Simulation summary

Formula & Space group & Case & Functional & Remark & Result & experiment \\
\hline
cubic Ca2OsH6 & Fm-3m, #225 & +2% (110) biaxial strain & DFT-HSE06 & - & calculated electronic band gap 3.97 eV & - \\
orthorhombic HfGeO4 (hafnium germanate) & Cmmm, #65 & - & DFT-PBE & - & softest optical mode frequency at q = 0 (negative if unstable) 132.8 cm^-1 & - \\
tetragonal Ge5SiN8 & I-4, #82 & +0.5% (001) biaxial strain & DFT-PBEsol & - & volume 11.2 Å³ per atom & - \\
tetragonal NaNi4F13 & I-4, #82 & - & PBE+U & - & net magnetic moment μ 0.00 Bohr magnetons per atom & - \\
NaCl-type tin(II) selenide & - & - & DFT (LDA) & - & volume 25.5 Å³ per atom & volume 27.27 Å³/atom (diffraction) \\
orthorhombic Pb2SnSe2Te & Imm2, #44 & - & PET-OMat-S (machine-learned potential) & - & volume 31.2 Å³ per atom & - \\
Ba2SrTi3O9 & Cmmm & - & DFT-PBE & - & maximum distance from Ba to its first-shell neighbors 2.872 angstrom & - \\
ZrMo2O8 & C2/c & +1.5% biaxial strain in the (010) plane & DFT-PBE & - & calculated electronic band gap 2.79 eV & - \\
monoclinic ScYAl2N4 & Pm, #6 & - & PET-OMat-S (machine-learned potential) & - & incompressibility 141 GPa & - \\
trigonal GST-225 & - & [1-100] axis strained uniaxially by +1% & rev-vdW-DF2 & - & lattice constant a 4.306 angstrom; unit-cell parameter c 17.06 angstrom; crystallographic density Dx 6.259 g/cm3; mean nearest-neighbour distance 3.004 angstrom; smallest first-neighbour distance of tellurium 2.989 angstrom; maximum distance from Te to its first-shell neighbors 3.198 angstrom & unstrained Ge2Sb2Te5 (trigonal, P-3m1): a = 4.226, c = 17.281 Å (single crystal), density 6.441 g/cm³ (X-ray density) \\
trigonal Sc2AlN3 & P-3m1, #164 & - & DFT-PBE & - & hole effective mass mh* harmonically averaged over directions 0.435 m₀ & - \\
cubic TiNi2Al & Fm-3m, #225 & - & BLYP & - & density of states N(E) averaged over approximately EF ± 0.2 eV 0.890 states/eV per atom; average Fermi velocity 3.075 10⁵ m/s & - \\
spinel LiV2O4 & - & - & DFT-r2SCAN & - & net magnetic moment μ 0.43 Bohr magnetons per atom & - \\
CaCu5-type LaCo5 & P6/mmm & -1% biaxial strain in the (0001) plane & DFT-PBE & - & strain perpendicular to the (0001) plane 0.985 % & - \\
trigonal ScLuO3 & P3m1, #156 & uniaxially strained by -3% along [1-100], zero transverse strain & PET-OMat-S (machine-learned potential) & - & E_strain 9.177 meV/atom; σ_uniaxial (tensile > 0) -8.445 GPa & - \\
alpha-quartz-type aluminum orthophosphate & - & under 15 GPa pressure & DFT-r2SCAN & - & hole effective mass mh* harmonically averaged over directions 3.140 m₀ & - \\
orthorhombic Ge2N2O & Cmc21, #36 & - & B3LYP & - & calculated minimum direct band gap 4.547 eV & - \\
TaSi3C4 & P3m1 & +1.6% uniaxial strain along [11-20] & DFT-PBE & - & calculated electronic band gap 0.00 eV & - \\
tetragonal YInF6 & P4/mmm, #123 & -1.5% (110) biaxial strain & DFT-PBEsol & doubtful & hole effective mass mh* harmonically averaged over directions 3.358 m₀ & - \\
rhombohedral Cd6Se5Te & R3, #146 & uniaxially strained by +3% along [0001], zero transverse strain & PBE0@PBE & - & calculated minimum direct band gap 1.960 eV & - \\
trigonal Mg2Zn2S3Se & P3m1, #156 & - & SevenNet-l3i5+D3(BJ) (machine-learned potential) & - & volume 21.7 Å³ per atom & - \\
trigonal InAlN2 & P3m1, #156 & [0001] axis strained uniaxially by -1.5% & WC & - & calculated minimum direct band gap 0.758 eV & Al0.5In0.5N (alloy, wurtzite, P63mc): optical gap 2.56 eV (film, sputtered on sapphire, degenerate n-type 10^20-10^21 cm-3, Burstein-Moss shifted) \\
orthorhombic PdNiGe2 & Pmn21, #31 & - & rSCAN & - & calculated electronic band gap 0.00 eV & - \\
trigonal WVS2Te2 & P3m1, #156 & - & DFT (LDA) & - & net magnetic moment μ 0.11 Bohr magnetons per atom & - \\
tetragonal Li2MgSb2O7 & I4/mmm, #139 & under 6 GPa pressure & PET-OMAD-S+D3(BJ) (machine-learned potential) & - & volume 10.5 Å³ per atom & - \\
rhombohedral Nb2W2Mo3 & R3m, #160 & under 10 GPa pressure & DFT-PBEsol & - & lattice constant a 2.975 angstrom; unit-cell parameter c 43.31 angstrom; crystallographic density Dx 12.62 g/cm3; mean nearest-neighbour distance 2.657 angstrom; smallest first-neighbour distance of niobium 2.686 angstrom; maximum distance from Nb to its first-shell neighbors 2.975 angstrom & - \\
NbAg & P4/nmm & -0.5% biaxial strain in the (001) plane & DFT-r2SCAN & - & density of states N(E) averaged over approximately EF ± 0.2 eV 0.739 states/eV per atom; average Fermi velocity 4.254 10⁵ m/s; E_strain 0.603 meV/atom; direction-averaged in-plane stress σip (positive for tension) -1.136 GPa & - \\
trigonal Ge3SSeTe & P3m1, #156 & - & DFT-PBEsol & - & formation energy from the elements -0.19 eV atom⁻¹ & - \\
cubic CoSi (cobalt monosilicide) & Fm-3m, #225 & - & GFN1-xTB (tight binding) & - & volume 13.1 Å³ per atom & - \\
monoclinic TaWNbAsP2 & Cm, #8 & - & DFT (LDA) & - & volume 15.3 Å³ per atom & - \\
rhombohedral Mg3ZnO4 & R-3m, #166 & - & DFT-PBE & - & volume 9.8 Å³ per atom & - \\
cubic Ga4AsN3 & P-43m, #215 & - & DFT (LDA) & - & softest optical mode frequency at q = 0 (negative if unstable) 130.7 cm^-1 & - \\